Computed values

We ran DFT (r2SCAN) on Ag2Pt2Ga in Immm (on the lattice of Mg2Pt2Ga) and found that its theoretical E_g is 0.00 eV. When NbCuAl in Imma is calculated with hybrid DFT (HSE06), the theoretical E_g is 0.00 eV. We ran hybrid DFT (HSE06) on monoclinic V2InO6 in No. 12 ((001)-plane biaxial strain: +2.25%) and found that its theoretical E_g is 0.00 eV. When La2Sn2O7 in Fd-3m (+3% uniaxial strain along [110]) is calculated with evGW0@r2SCAN, the theoretical E_g is 4.65 eV. In the lab, unstrained La2Sn2O7 (cubic, Fd-3m) shows an optical gap of 3.93 eV (hydrothermal powder, 13 nm crystallites, from absorption edge, UV-vis diffuse reflectance). When Ba2PbS3 in P-3m1 (on the lattice of Ba2CaS3) is calculated with TASK, the theoretical E_g is 3.32 eV. We ran GW (G0W0 from HSE06) on orthorhombic Ga2TeSe in No. 46 and found that its theoretical E_g is 0.66 eV. When GaTe0.5Se0.5 (alloy, monoclinic, C2/m) is measured, the band gap is 1.8 eV (nanostructure, photoluminescence). When Mg2ZrPbO6 in R3 (+3% biaxial strain in the (0001) plane, other dimensions held) is calculated with DFT (r2SCAN), the theoretical E_g is 2.48 eV. When GeH4 in I-43m is calculated with r2SCAN+D3(BJ), the theoretical E_g is 6.90 eV.